Computed values

CaTm2O4 (space group Fd-3m) by HSE06 (remark: 4f levels left out) => theoretical minimum vertical gap between the valence and conduction bands 5.81 eV, theoretical Eg (with SOC) 5.66 eV
MgAs2O6 (space group P-31m, No. 162) by r2SCAN => theoretical minimum vertical gap between the valence and conduction bands 4.19 eV
Sc3GaO6 (space group R-3, No. 148) by HSE06 => theoretical minimum vertical gap between the valence and conduction bands 6.37 eV, theoretical Eg (with SOC) 6.26 eV
MgHgSi2As4 (space group I-4, No. 82) by r²SCANh => theoretical minimum vertical gap between the valence and conduction bands 1.64 eV, theoretical Eg (with SOC) 1.58 eV, crystal density 5.13 g/cc, formation energy ΔEcp relative to the most competing phases 10 meV per atom
La3AlO6 (space group Ia-3) by HSE06 => theoretical minimum vertical gap between the valence and conduction bands 2.69 eV, crystal density 5.78 g/cc, formation energy ΔEcp relative to the most competing phases 330 meV per atom
Sr2CdWO6 (space group P21/c, No. 14) by HSE06 => theoretical minimum vertical gap between the valence and conduction bands 4.76 eV, theoretical Eg (with SOC) 4.56 eV
AgZnGaS3 (space group I-42d, No. 122) by HSE06 => theoretical minimum vertical gap between the valence and conduction bands 2.38 eV
BaPbO3 (space group Imma) by r²SCAN0 => theoretical minimum vertical gap between the valence and conduction bands 1.22 eV, crystal density 8.54 g/cc, formation energy ΔEcp relative to the most competing phases -33 meV per atom; vs experiment: BaPbO3 (perovskite type): density 8.352 g/cm³ (X-ray cell volume)
Mg3ZnTe4 (space group I-42m) by HSE06 => theoretical minimum vertical gap between the valence and conduction bands 3.00 eV, theoretical Eg (with SOC) 2.71 eV
La3SbN2 (space group Pmmn, No. 59) by HSE06 => theoretical minimum vertical gap between the valence and conduction bands 0.22 eV
orthorhombic ZnGeN2 (space group Pna21) by HSE06 => theoretical minimum vertical gap between the valence and conduction bands 3.25 eV, theoretical Eg (with SOC) 3.25 eV; vs experiment: band gap 3.4 eV (vapor-liquid-solid grown, photoluminescence), band gap 3.2 eV (powder, diffuse reflectance at room temperature)
silicon disulfide (space group P42/mnm, No. 136) by HSE06 => theoretical minimum vertical gap between the valence and conduction bands 0.84 eV
TlIn5Se7 (space group P21/m) by HSE06 => theoretical minimum vertical gap between the valence and conduction bands 0.77 eV
YAl3Cl12 (space group P3112, No. 151) by HSE06 => theoretical minimum vertical gap between the valence and conduction bands 5.56 eV
defect chalcopyrite HgAl2S4 by HSE06 => theoretical minimum vertical gap between the valence and conduction bands 3.23 eV
enargite-type copper thiophosphate by HSE06 => theoretical minimum vertical gap between the valence and conduction bands 2.41 eV
LiZn2GaSe4 (space group I-42m, No. 121) by HSE06 => theoretical minimum vertical gap between the valence and conduction bands 2.75 eV
Al2Si2O7 (space group C2/c, No. 15) by HSE06 => theoretical minimum vertical gap between the valence and conduction bands 7.20 eV
La4Ga6O15 (space group Ima2, No. 46) by HSE06 => theoretical minimum vertical gap between the valence and conduction bands 4.73 eV
SrAg2SnS4 (space group I222) by r²SCAN+rVV10 => theoretical minimum vertical gap between the valence and conduction bands 1.14 eV
SrSn3S4 (space group Pm, No. 6) by HSE06 => theoretical minimum vertical gap between the valence and conduction bands 1.15 eV
monoclinic zinc diarsenide by HSE06 => theoretical minimum vertical gap between the valence and conduction bands 0.92 eV; vs experiment: band gap 0.98 eV (300 K, exciton line in transmission plus binding energy)
FeSi-type ruthenium monosilicide (space group P213, No. 198) by HSE06 => theoretical minimum vertical gap between the valence and conduction bands 0.83 eV; vs experiment: band gap 0.31 eV (activated resistivity)
CdZn4Se5 (space group I-4, No. 82) by HSE06 => theoretical minimum vertical gap between the valence and conduction bands 2.24 eV; vs experiment: Cd0.2Zn0.8Se (alloy, zincblende, F-43m): band gap 2.37 eV (film, 300 K, spectroscopic ellipsometry)